crystal  space group  case  theory  result  measured
Cu2HgSiTe3S  Cm  -  r2SCAN+rVV10  bulk modulus 60 GPa  -
PrCuIn  P-62m  -  r2SCAN meta-GGA  density 7.74 g/cm³; energy above competing phases -3 meV/atom; states at Fermi level 0.61 per eV per atom  -
Sc6SeO12  R-3  -  HSE06 hybrid DFT  volume 10.9 Å³/atom  -
NiB4O7  P6_522  -  r2SCAN+U  net magnetic moment 0.00 μB/atom  -
NaHf5Al4C8  R-3m  -  r2SCAN meta-GGA  volume 12.4 Å³/atom  -
K2Se3 (dipotassium triselenide)  Cmc2_1  -  HSE06 hybrid DFT  calculated band gap 1.50 eV  -
HfVO3  R-3  temperature: 300  Boltzmann equation in PET-OMat, on a structure that the potential relaxed and DFT didn't  mean lattice thermal conductivity at 300 K by the Boltzmann equation in a learned potential 10.71 W/(m K); lattice thermal conductivity in its best direction at 300 K by the Boltzmann equation in a learned potential 10.78 W/(m K); lattice thermal conductivity in its worst direction at 300 K by the Boltzmann equation in a learned potential 10.68 W/(m K); ratio of the best direction's lattice thermal conductivity to the worst's at 300 K by the Boltzmann equation in a learned potential 1.01; mean lattice thermal conductivity with one isotope of each element at 300 K by the Boltzmann equation in a learned potential 10.75 W/(m K); mean width of the phonons, as a share of their frequency, at 300 K by the Boltzmann equation in a learned potential 1.60 %  -
WO3 (tungstic oxide)  P6  -  HSE06 hybrid DFT  calculated band gap 3.58 eV  WO3 (P21/c): band gap 2.76 eV
SnTaS2  P6_3/mmc  -  DFT (PBEsol)  density 7.40 g/cm³; energy above competing phases -19 meV/atom; states at Fermi level 0.23 per eV per atom  density 7.31 g/cm³ (density from cell, neutron powder diffraction)
Ag2ZnSnO4  P2/m  -  HSE06 hybrid DFT  calculated least direct gap 1.72 eV; calculated band gap with spin-orbit coupling 1.57 eV; density 7.09 g/cm³; energy above competing phases 1 meV/atom  -
VFeNi2B3  Pnma  -  r2SCAN meta-GGA  largest atomic moment 1.94 μB; magnetisation 0.00 T; size of the spin polarisation at Fermi level 0.00 %; lead of parallel spins over the best other order -15.3 meV per magnetic atom  -
PbPtS3  Pnma  -  r2SCAN+rVV10  density 8.00 g/cm³; energy above competing phases 29 meV/atom; cohesive energy 4.20 eV/atom  -
Hf(CN2)2  P21/c  -  r2SCAN meta-GGA  electronic permittivity by r2SCAN 5.18  -
CdAlSbSe  R3m  -  r2SCAN+rVV10  volume 28.6 Å³/atom  -
TlSbS2 (thallium antimony disulfide)  C2/c  -  r2SCAN meta-GGA  formation energy -0.40 eV/atom  -
Hf5N4  P-3m1  -  r2SCAN meta-GGA  bulk modulus 245 GPa  -
Cs4Cd2GeSiTe8  Cc  -  Boltzmann equation in r2SCAN+rVV10  mean width of the phonons, as a share of their frequency, in r2SCAN with dispersion forces at 300 K 9.8 %  -
HfNb5Mo6  P-3m1  -  DFT (PBEsol)  density 10.23 g/cm³; states at Fermi level 0.69 per eV per atom  -
Tc4Os2CN  P-6m2  -  r2SCAN meta-GGA  volume 11.9 Å³/atom  -
Tl2BaSnTe4  P-421c  -  r2SCAN+rVV10  density 6.90 g/cm³; energy above competing phases -3 meV/atom; cohesive energy 3.32 eV/atom  -
CuAl3Se  P-3m1  spin-orbit: if heavy  r2SCAN meta-GGA  resistivity at 300 K of a square wire 8 nm wide in r2SCAN, with any correction for spin-orbit coupling 30.2 μΩ cm  -
BaPtO3 (barium platinate)  Pnma  -  HSE06 hybrid DFT  net magnetic moment 0.00 μB/atom  -
AlBN2  I-42d  -  DD-RSH-CAM  calculated band gap 5.01 eV  -
C-type lutetium disilicate  -  -  HSE06 hybrid DFT  calculated band gap 6.51 eV  optical gap 7.15 eV (10 K, exciton peak in synchrotron VUV luminescence excitation)